Simulation summary

Compound & Symmetry & System & Functional & Remark & Result & experiment \\
\hline
Ruddlesden-Popper SrSm$_2$Al$_2$O$_7$ & - & - & HSE12s & doubtful: the run may have ended in a false, metastable or unconverged electronic or spin state & calculated widest gap in the density of states around E$_F$ 2.451 eV; calculated gap between the highest occupied and lowest unoccupied levels 0.000 eV & - \\
La$_6$MoO$_{12}$ & R$\bar{3}$, rhombohedral & - & AM05 & - & calculated widest gap in the density of states around E$_F$ 2.674 eV; calculated gap between the highest occupied and lowest unoccupied levels 2.674 eV & - \\
CaZnAsCl & - & 2D sheet & HSEsol & - & calculated widest gap in the density of states around E$_F$ 1.718 eV; calculated gap between the highest occupied and lowest unoccupied levels 1.718 eV & - \\
In$_4$Ga$_3$AlSb$_8$ & Cm, monoclinic & neutral O interstitial, 32-atom cell & HISS+SOC & - & calculated widest gap in the density of states around E$_F$ 0.345 eV; calculated gap between the highest occupied and lowest unoccupied levels 0.345 eV & - \\
Sc$_2$S$_3$ (scandium(III) sulfide) & Fddd, orthorhombic & La replacing Sc (site 2 of 2), 1 in 16 & HISS & - & calculated widest gap in the density of states around E$_F$ 2.565 eV; calculated gap between the highest occupied and lowest unoccupied levels 2.565 eV & undoped Sc2S3 (Fddd): band gap = 2.78 eV \\
Ba$_2$Bi$_2$O$_2$Te$_3$ & C2/m, monoclinic & neutral Te interstitial, 27-atom cell & DD-r²SCANH & - & calculated widest gap in the density of states around E$_F$ 1.137 eV; calculated gap between the highest occupied and lowest unoccupied levels 1.137 eV & - \\
BaTiO3 & C2221 & Ru substituting for Ti (site 1 of 2), 1 in 6 & r²SCAN+rVV10 & - & calculated widest gap in the density of states around E$_F$ 0.306 eV; calculated gap between the highest occupied and lowest unoccupied levels 0.000 eV & undoped BaTiO3 (perovskite, P4mm): band gap = 3.3 eV (approximate) \\
Cd$_3$SnTe$_4$ & I$\bar{4}$2m, tetragonal & neutral Cd vacancy defect (site 2 of 2), 32-atom cell & HSE06 & - & calculated widest gap in the density of states around E$_F$ 0.991 eV; calculated gap between the highest occupied and lowest unoccupied levels 0.000 eV & - \\
Mg$_3$Cd$_2$Zn$_3$O$_8$ & Cm, monoclinic & - & r²SCAN & - & calculated widest gap in the density of states around E$_F$ 1.099 eV; calculated gap between the highest occupied and lowest unoccupied levels 1.099 eV & - \\
Ba2CaMoO6 & C2/m & neutral Ba vacancy, 30-atom cell & HSE06 & doubtful: the run may have ended in a false, metastable or unconverged electronic or spin state & calculated widest gap in the density of states around E$_F$ 2.124 eV; calculated gap between the highest occupied and lowest unoccupied levels 0.000 eV; maximum spin magnetic moment on a single atom 0.741 μ_B & - \\
BeCdZn$_2$S$_4$ & R3m, rhombohedral & - & PBEsol+D3(BJ) & - & calculated widest gap in the density of states around E$_F$ 1.621 eV; calculated gap between the highest occupied and lowest unoccupied levels 1.621 eV & - \\
Zn$_4$S$_2$SeTe & P3m1, trigonal & - & mTASK & - & calculated widest gap in the density of states around E$_F$ 1.829 eV; calculated gap between the highest occupied and lowest unoccupied levels 1.829 eV & - \\
Sc4In3N7 & Imm2 & - & r²SCANh & - & calculated widest gap in the density of states around E$_F$ 2.160 eV; calculated gap between the highest occupied and lowest unoccupied levels 2.160 eV & - \\
Pt2AgSe4 & P2/m & Cl substituting for Se (next to 1 Ag and 3 Pt), 1 in 16 & HSE06 & - & calculated widest gap in the density of states around E$_F$ 0.595 eV; calculated gap between the highest occupied and lowest unoccupied levels 0.000 eV & - \\
CaC2-type barium peroxide & - & B replacing O, 1 in 16 & HSE06 & - & calculated widest gap in the density of states around E$_F$ 2.714 eV; calculated gap between the highest occupied and lowest unoccupied levels 0.573 eV; cell spin magnetic moment 1 μ_B; maximum spin magnetic moment on a single atom 0.081 μ_B & - \\
powellite (calcium molybdate) & - & - & HSE06 & - & calculated widest gap in the density of states around E$_F$ 4.860 eV; calculated gap between the highest occupied and lowest unoccupied levels 4.860 eV & band gap = 4.76 eV (single crystal, optical absorption edge) \\
InGaSe$_2$ & R3m, rhombohedral & Al replacing Ga (site 1 of 2), 1 in 8 & r²SCAN+D3(BJ) & - & calculated widest gap in the density of states around E$_F$ 1.019 eV; calculated gap between the highest occupied and lowest unoccupied levels 1.019 eV & - \\
PbSnTe$_2$ & R3m, rhombohedral & - & HSE06 & - & calculated widest gap in the density of states around E$_F$ 0.763 eV; calculated gap between the highest occupied and lowest unoccupied levels 0.763 eV & - \\
BaGa$_2$SiSe$_6$ & P1, triclinic & - & r²SCAN & - & calculated widest gap in the density of states around E$_F$ 2.685 eV; calculated gap between the highest occupied and lowest unoccupied levels 2.685 eV & BaGa2SiSe6 (alloy, R3): band gap = 2.88 eV \\
In$_6$P$_2$As$_3$Sb & Pmm2, orthorhombic & - & HSE06 & - & calculated widest gap in the density of states around E$_F$ 0.314 eV; calculated gap between the highest occupied and lowest unoccupied levels 0.314 eV & - \\
Y2ZrO5 & C2/c & neutral O vacancy (site 2 of 3), 32-atom cell & HSE06 & - & calculated widest gap in the density of states around E$_F$ 3.693 eV; calculated gap between the highest occupied and lowest unoccupied levels 1.753 eV & - \\
SrSc$_2$O$_4$ (strontium scandate) & Fd$\bar{3}$m, cubic & neutral Sc vacancy defect, 56-atom cell & r²SCANh & - & calculated widest gap in the density of states around E$_F$ 4.702 eV; maximum spin magnetic moment on a single atom 0.234 μ_B & - \\
half-Heusler VCoGe & - & neutral antisite vanadium on the Co sublattice, 24-atom cell & GW (G0W0@r²SCAN) & - & calculated widest gap in the density of states around E$_F$ 0.231 eV; calculated gap between the highest occupied and lowest unoccupied levels 0.231 eV & - \\
WMoSe$_2$Te$_2$ & Pmm2, orthorhombic & - & RS-DDH & - & calculated widest gap in the density of states around E$_F$ 1.107 eV; calculated gap between the highest occupied and lowest unoccupied levels 1.107 eV & - \\